DFT results

| Compound | Symmetry | System | expt. | Functional | Calculated smallest direct gap [eV] |
|---|---|---|---|---|---|
| GaScN2 | No. 166 | ε_biax = -1% in the (0001) plane | - | DFT (LDA) | 2.778 |
| NiScSb | No. 216 | constrained to the LuNiSb lattice | - | DFT (PBEsol) | 1.158 |
| TlNaO2 | No. 166 | -3% (0001) biaxial strain, out-of-plane dimension fixed | - | PBE0@PBE | 2.774 |
| cubic BAs | - | +2.4% (110) biaxial strain, out-of-plane dimension fixed | unstrained BAs (zinc blende, F-43m): smallest direct gap 4.12 eV (300 K, spectroscopic ellipsometry) | GW (G0W0@PBE) | 3.696 |
| zinc-blende SiC | - | uniaxial strain ∥ [110]: -1% | unstrained SiC (cubic, F-43m): smallest direct gap 6.0 eV (300 K) | hybrid DFT (HSE06) | 5.651 |
| AlAs | - | - | smallest direct gap 3.03 eV (zincblende, 300 K, excitonic gap, photoluminescence) | DFT (PBEsol) | 1.893 |
| T2-MgAl2C2 | P-3m1 | -1% uniaxial strain along [11-20] | - | DFT (PBE) | 2.952 |
| InBN2 | No. 115 | ε_biax = +0.5% in the (110) plane | - | HSE06@PBE | 1.928 |